Within HSE06@PBE, LiSiNO in Pca2_1 is found to have a computed lowest direct band-gap energy E_dir of 7.069 eV. BaPbHf2O6 in P4/mmm was studied in HSE06, where its computed lowest direct band-gap energy E_dir equals 4.828 eV. GaAl2As3 in P3m1 was studied in PBE, where its computed lowest direct band-gap energy E_dir equals 0.936 eV. spinel MgLu2S4 (started as Fd-3m) was studied in PBE+D3, where its computed lowest direct band-gap energy E_dir equals 1.681 eV. Within B3LYP, BaSrHfZrO6 in Pmmm is found to have a computed lowest direct band-gap energy E_dir of 5.429 eV. tetragonal LaOBiS2 was studied in vdW-DF-cx, where its computed lowest direct band-gap energy E_dir equals 0.869 eV. When LaOBiS2 (P4/nmm) is measured, the optical gap is 1.0 eV (from a Tauc plot that assumes a direct transition, at an unstated temperature, by diffuse reflectance, on a powder). Within PBEsol, ScCoO3 in R-3c is found to have a computed lowest direct band-gap energy E_dir of 0.408 eV. Within PBE, orthorhombic indium monosulfide (started as Pnnm) is found to have a computed lowest direct band-gap energy E_dir of 1.562 eV. Measurements on it find a smallest direct gap of 2.58 eV (orthorhombic, single crystal, 10 K, optical absorption). bismuth oxysulfide in I4/mmm was studied in PBE, where its computed lowest direct band-gap energy E_dir equals 1.637 eV. TaNbO5 in Pmm2 (-1% uniaxial strain along [001]) was studied in HSE06@PBE, where its computed lowest direct band-gap energy E_dir equals 4.520 eV. Within PBE, ScGa2AlO6 in R3 (+3% biaxial strain in the (0001) plane, other dimensions held) is found to have a computed lowest direct band-gap energy E_dir of 3.040 eV. Within rSCAN, bismuth niobate in Cmmm is found to have a computed lowest direct band-gap energy E_dir of 1.648 eV. Measurements on BiNbO4 (P-1) find an optical gap of 3.36 eV (at an unstated temperature, by diffuse reflectance, on a polycrystal). Within PBEsol, an isolated sheet of BiSbSe2Te is found to have a computed lowest direct band-gap energy E_dir of 1.187 eV. Within LDA, an isolated sheet of SnPt2Se3S3 is found to have a computed lowest direct band-gap energy E_dir of 0.779 eV. Within r²SCAN+rVV10, Pb3SSe2 in C2/m (+2.4% biaxial strain in the (001) plane) is found to have a computed lowest direct band-gap energy E_dir of 0.599 eV. CsInO2 in P63/mmc was studied in HSE06@PBE, where its computed lowest direct band-gap energy E_dir equals 3.597 eV.